Task: estimate the r2SCAN+rVV10 result for STi in P63/mmc.
Answer: heat of formation -1.63 eV per atom
In the lab, it shows a formation enthalpy of -271.96 kJ/mol, or -1.4093 eV/atom (NiAs type, 298 K).

Task: estimate the r2SCAN meta-GGA result for Fe4AlSi3 in P4/mmm.
Answer: heat of formation -0.29 eV per atom

Task: estimate the r2SCAN meta-GGA result for GaSc2Te in Cmcm.
Answer: heat of formation -1.02 eV per atom

Task: estimate the HSE06 hybrid DFT result for AgMg2InS4 in Pmn21.
Answer: heat of formation -1.07 eV per atom

Task: estimate the r2SCAN meta-GGA result for LiAlTiO4 in Imma.
Answer: heat of formation -3.09 eV per atom

Q: What does r2SCAN+rVV10 give for hexagonal Ge3Nb5?
A: The heat of formation is -0.50 eV per atom.

Q: What does r2SCAN+rVV10 give for BaCdFSb in P4/nmm?
A: The heat of formation is -2.05 eV per atom.

Q: What does HSEsol give for ZnAlPS in R3m?
A: The heat of formation is -0.85 eV per atom.

Q: What does r2SCAN meta-GGA give for BeZnSi2P4 in I-4?
A: The heat of formation is -0.42 eV per atom.

Task: estimate the optB86b-vdW result for Bi2Ge2S5 in P-3m1.
Answer: heat of formation -0.35 eV per atom

Task: estimate the r2SCAN meta-GGA result for As5Y6 in C2/m.
Answer: heat of formation -1.64 eV per atom

Task: estimate the r2SCAN+rVV10 result for Mg2SnZr in P4/nmm.
Answer: heat of formation -0.22 eV per atom

Q: What does r2SCAN meta-GGA give for CoPtSc4 in I422?
A: The heat of formation is -0.55 eV per atom.

Q: What does r2SCAN+rVV10 give for bismuthinite (Bi2S3) in Pnma (non-spin-polarized)?
A: The heat of formation is -0.44 eV per atom.
In experiments on Bi2S3 (bismuthinite, Pnma), the formation enthalpy is -143.1 kJ/mol, or -0.2966 eV/atom.

Task: estimate the r2SCAN meta-GGA result for AlCu2GaS2Se2 in C2.
Answer: heat of formation -0.74 eV per atom

Task: estimate the r2SCAN meta-GGA result for K2O3Sn in Pnma.
Answer: heat of formation -1.78 eV per atom

Q: What does r2SCAN+D4 give for LiZrAs in P4/nmm?
A: The heat of formation is -1.02 eV per atom.

Q: What does r2SCAN meta-GGA give for CaP2Pt6 in Pa-3?
A: The heat of formation is -0.74 eV per atom.

Task: estimate the r2SCAN+rVV10 result for Nb3Se2Te4 in C2/m.
Answer: heat of formation -0.69 eV per atom

Q: What does r2SCAN meta-GGA give for L12 Pt3Y?
A: The heat of formation is -1.06 eV per atom.
When it is measured, the formation enthalpy is -348 kJ/mol (give or take 0.021, by direct synthesis calorimetry).

Task: estimate the r2SCAN+rVV10 result for S7Tm5 in C2/m.
Answer: heat of formation -2.42 eV per atom

Task: estimate the HSE06 hybrid DFT result for Cd2SSe in P3m1.
Answer: heat of formation -0.76 eV per atom

Q: What does r2SCAN meta-GGA give for B-Ta2O5 in C2/c (no spin)?
A: The heat of formation is -3.09 eV per atom.
Measurements on Ta2O5 (phase not stated) find a formation enthalpy of -2100 kJ/mol, or -3.1 eV/atom (298 K).

Q: What does r2SCAN meta-GGA give for HgN2W in P63/mmc?
A: The heat of formation is -0.14 eV per atom.

Q: What does r2SCAN+rVV10 give for Ba4In2Se5Te2 in P4/mbm?
A: The heat of formation is -1.73 eV per atom.

Task: estimate the r2SCAN+U result for FeGaMnO4 in Imma.
Answer: heat of formation -1.95 eV per atom

Task: estimate the r2SCAN meta-GGA result for perovskite CoHoO3.
Answer: heat of formation -2.66 eV per atom

Q: What does HSE06 hybrid DFT give for GeO8Ti3 in Immm?
A: The heat of formation is -2.79 eV per atom.

Task: estimate the r2SCAN meta-GGA result for KLa2NbO6 in C2/m.
Answer: heat of formation -3.31 eV per atom

Task: estimate the r2SCAN meta-GGA result for GeTe3Y4 in Pm-3m.
Answer: heat of formation -1.45 eV per atom

Task: estimate the r2SCAN meta-GGA result for corundum-type Mg4Nb2O9.
Answer: heat of formation -3.00 eV per atom
When it is measured, the formation enthalpy is -4424 kJ/mol (powder, DSC heat of reaction of MgO with Nb2O5).

Task: estimate the r2SCANh result for Cu2Te4Tl2Zr in C2/m.
Answer: heat of formation -0.58 eV per atom